Calculated properties

Measurements on unstrained YCd2 (P-3m1) find a volume of 24.09 Å³/atom (diffraction). GGA-PBE predicts that YCd₂ in P6/mmm, #191 ((11-20) biaxial strain, ε = +4.5%) has a volume of 26.1 Å³ per atom.

HSE06@PBE predicts that CaCd₂As₂ in P-3m1, #164 has a calculated smallest direct gap of 0.782 eV.

Measurements on LaNbO4 (C2/c) find a volume of 13.95 Å³/atom (diffraction). GGA-PBE predicts that LaNbO4 in P-4m2 has a volume of 12.8 Å³ per atom.

GGA-PBEsol predicts that potassium metaniobate in Pm-3m, #221 ((001) biaxial strain, ε = +1%) has an E_strained − E_unstrained of 3.268 meV/atom and an average in-plane normal stress (+ tensile, − compressive) of 4.407 GPa.

GGA-PBEsol gives GaAl₄Sb₅ in Imm2, #44 ((100) biaxial strain, ε = +1.5%) (remark: doubtful) an ε∞ (isotropic average) of 13.52 and a polarization-averaged long-wavelength refractive index of 3.677.

GFN1-xTB (tight binding) predicts that SnSi₇Ge₈ in Cm, #8 ((100) biaxial strain, ε = +2.4%) (remark: doubtful) has an electron band mass of 0.36 m_0.

PET-OMat-S (machine-learned potential) predicts that Pt₃NiSi₄ in Pm, #6 has an incompressibility of 170 GPa.

GFN1-xTB (tight binding) predicts that SnGeC14 in P-4m2 has a calculated bandgap energy of 3.69 eV.

rev-vdW-DF2 predicts that ZrPt₂Se₆ in P-3m1, #164 ((0001) biaxial strain, ε = +2.4%) has a lattice parameter a of 3.850 Å, a cell length c of 15.96 Å, a density of 7.745 g/cm³, a ⟨dNN⟩ of 2.608 Å, a shortest Pt–neighbor distance in the first coordination shell of 2.549 Å and a maximum first-shell bond length around platinum of 2.556 Å.

Experimentally, unstrained IrO2 (P42/mnm) has a volume of 10.68 Å³/atom (diffraction). r²SCAN gives rutile-type iridium(IV) oxide ((110) biaxial strain, ε = -2%) a volume of 10.5 Å³ per atom.

MACE-MPA-0 (machine-learned potential) predicts that W₂MoN₃ in Amm2, #38 has a Hill shear modulus of 213.0 GPa and a Young's modulus (Voigt–Reuss–Hill average) of 552.8 GPa.

GGA-PBEsol gives a 2D form of GeSb₂Se₂Te₂ (remark: doubtful) an ionization potential (IP) of 5.70 eV.